{"compound": "trigonal Cs2La(N3)Te2", "space_group": "P-3m1", "method": "r²SCAN", "volume [Å³ per atom]": 36}
{"compound": "GdGa", "space_group": "Cmcm", "measured": "ordered moment = 6.7 μB (for Gd, 3.6 K, neutron powder diffraction)", "method": "r²SCAN", "largest atomic moment [μB]": 7.25, "magnetisation [T]": 1.83, "size of the spin polarisation at Fermi level [%]": 16, "lead of parallel spins over the best other order [meV per magnetic atom]": 6}
{"compound": "rhombohedral KSrCrF6", "space_group": "R3", "method": "r²SCAN+U", "formation energy [eV per atom]": -3.4}
{"compound": "CsKMg2F6", "space_group": "Fm-3m", "method": "HSE06", "formation energy [eV per atom]": -3.3}
{"compound": "TaFeAs", "space_group": "Pnma", "system": "compare: mixture", "method": "GGA-PBE", "volume in PBE [Å³ per atom]": 13.97, "formation energy in PBE [eV per atom]": -0.390, "largest moment on an atom in PBE [μB]": 0.00}
{"compound": "triclinic Fe2SiO4F", "space_group": "P-1", "method": "r²SCAN+U", "spin polarisation of a current along its best direction [%]": 0.0, "largest altermagnetic splitting [eV]": 0.00, "mean altermagnetic splitting [eV]": 0.000}
{"compound": "cubic Mn2MoO4", "space_group": "Fd-3m", "method": "r²SCAN+U", "largest atomic moment [μB]": 4.21, "magnetisation [T]": 1.10, "lead of parallel spins over the best other order [meV per magnetic atom]": -69}
{"compound": "cubic thallium hexachlorohafnate", "space_group": "Fm-3m", "method": "r²SCAN+rVV10", "share of Tl s in the valence edge [%]": 10}
{"compound": "tetragonal Pb2TiGeO6", "space_group": "P4mm", "method": "r²SCANh", "calculated band gap [eV]": 3.0}
{"compound": "NaCaP", "space_group": "F-43m", "system": "start: r²SCAN", "method": "G₀W₀@r²SCAN", "least direct gap by G0W0 from r2SCAN [eV]": 3.29, "excess of the least direct gap over the band gap by G0W0 from r2SCAN [eV]": 0.19}
{"compound": "Sr3Co2O5Cl2", "space_group": "I4/mmm", "method": "r²SCAN+rVV10", "density [g/cm³]": 4.91, "cohesive energy [eV/atom]": 5.08}
{"compound": "trigonal GeSbI2", "space_group": "P-3m1", "method": "r²SCAN+rVV10", "density [g/cm³]": 5.24, "energy above competing phases [meV/atom]": 41, "cohesive energy [eV/atom]": 2.65}
{"compound": "cubic CuFe4Au3O12", "space_group": "Im-3", "method": "r²SCAN", "density [g/cm³]": 8.45, "energy above competing phases [meV/atom]": 121, "cohesive energy [eV/atom]": 4.21, "states at Fermi level [per eV per atom]": 0.33}
{"compound": "trigonal In2ZrF6", "space_group": "P-3m1", "method": "HSE06", "calculated least direct gap [eV]": 2.76}
{"compound": "Mn2CoGa", "space_group": "F-43m", "measured": "saturation moment per atom = 0.5125 μB (polycrystal, 5 K, SQUID VSM magnetisation)", "method": "r²SCAN", "largest atomic moment [μB]": 3.48, "magnetisation [T]": 0.44, "size of the spin polarisation at Fermi level [%]": 62, "lead of parallel spins over the best other order [meV per magnetic atom]": -110}
{"compound": "triclinic ordered ZrMoI2.5Cl4.5", "space_group": "P1", "method": "r²SCAN+U", "largest atomic moment [μB]": 2.16, "magnetisation [T]": 0.00, "lead of parallel spins over the best other order [meV per magnetic atom]": -101.9}
{"compound": "tetragonal CsCuF4", "space_group": "P4/mmm", "method": "HSE06", "calculated band gap [eV]": 3.2}
{"compound": "hexagonal ordered In0.5Ga0.5S", "space_group": "P6_3mc", "method": "rev-vdW-DF2", "calculated band gap [eV]": 0.9}
{"compound": "RaHgPb", "space_group": "P63mc", "method": "r²SCAN", "net magnetic moment [μB per atom]": 0.0}
{"compound": "defect chalcopyrite cadmium indium telluride", "space_group": "I-4", "measured": "volume = 34.10 Å³/atom (diffraction)", "method": "GGA-PBE", "volume [Å³ per atom]": 37}
{"compound": "monoclinic Cu2Be3Se4", "space_group": "C2", "method": "r²SCAN", "formation energy [eV per atom]": -0.6}
{"compound": "tetragonal EuPt5InP2", "space_group": "P4/mmm", "method": "r²SCAN", "density [g/cm³]": 14.48, "energy above competing phases [meV/atom]": 75, "cohesive energy [eV/atom]": 5.20, "states at Fermi level [per eV per atom]": 0.58}
{"compound": "orthorhombic Cs2V2ClF5", "space_group": "Amm2", "method": "r²SCAN+U", "largest atomic moment [μB]": 2.20, "magnetisation [T]": 0.00, "lead of parallel spins over the best other order [meV per magnetic atom]": -106}
{"compound": "phenakite-type lithium orthomolybdate", "method": "r²SCAN", "calculated band gap [eV]": 4.8}
{"compound": "Li4AgI5", "space_group": "I-4", "method": "HSEsol", "formation energy [eV per atom]": -1.2}
{"compound": "Sc2Ni2Sb", "space_group": "P4/mbm", "method": "r²SCAN", "shear modulus [GPa]": 37, "Young's modulus [GPa]": 101}
{"compound": "tetragonal LuBi2O4Br", "space_group": "P4/mmm", "measured": "volume = 16.82 Å³/atom (diffraction)", "method": "r²SCAN+rVV10", "volume [Å³ per atom]": 17}
{"compound": "monoclinic Li2Ni3F12", "space_group": "P2", "method": "r²SCAN", "net magnetic moment [μB per atom]": 0.0}
{"compound": "triclinic Ba2Mo5O10", "space_group": "P-1", "method": "r²SCAN+U", "calculated least direct gap [eV]": 1.34}
{"compound": "orthorhombic CsPtTl", "space_group": "Pnma", "method": "r²SCAN", "volume [Å³ per atom]": 30}
{"compound": "tetragonal lithium scandium oxide", "space_group": "I4_1/amd", "method": "r²SCAN+rVV10", "formation energy [eV per atom]": -3.3}
{"compound": "anti-Ruddlesden–Popper Ca4Bi2O", "method": "r²SCAN", "volume [Å³ per atom]": 26}